First-principles data

formula  symmetry  system  method  remark  result  measured
HfS6Zr  Pm  -  hybrid DFT (HSE06)  -  theoretical least direct gap 2.01 eV; theoretical band gap with spin-orbit coupling 1.90 eV  -
C4NbTa4(001) surface  I4/m  -  DFT (r2SCAN)  on (001), with the saddle 0.12 eV below the gas  barrier to splitting gaseous H2O in r2SCAN 0.00 eV  -
Li2CdSnS4  Pmn21  (010) surface  DFT (r2SCAN)  -  ionization energy 6.34 eV  -
Ag2CoCuO4  P2/m  -  r2SCAN+U  -  formation energy -0.76 eV/atom  -
Ti2AlSb3  P-4m2  -  DFT (r2SCAN)  -  density 6.62 g/cm³; energy above competing phases 57 meV/atom; cohesive energy 3.83 eV/atom; states at Fermi level 0.43 per eV per atom  -
AuInMg2Te4(101) surface  I-42m  -  the study of adsorption in HSE06+D4 (starting from r2SCAN+rVV10's structures)  -  adsorption energy of S by HSE06+D4 -0.06 eV  -
N3ScZr2  Immm  -  r2SCAN+rVV10  -  volume 11.7 Å³/atom  -
hcp Ho  -  -  DFT (r2SCAN)  -  volume 31.8 Å³/atom  volume = 31.12 Å³/atom (diffraction)
pyrochlore Lu2O7Ti2  Fd-3m  -  hybrid DFT (HSE06)  -  theoretical band gap 4.32 eV  -
Sr2Ni9Zn  Cmmm  -  DFT (r2SCAN)  -  density 7.38 g/cm³; energy above competing phases 44 meV/atom; cohesive energy 3.93 eV/atom; states at Fermi level 0.82 per eV per atom  -
Al2B6Fe21  Fm-3m  helium at an interstitial site  DFT (r2SCAN)  -  binding energy of one added He atom -4.22 eV; volume that one added He atom takes up 4.9 Å³; change of the cell's net moment with one He atom added 0.54 μB  -
Sn3ZnZr5  P63/mcm  -  DFT (r2SCAN)  -  bulk modulus 115 GPa  -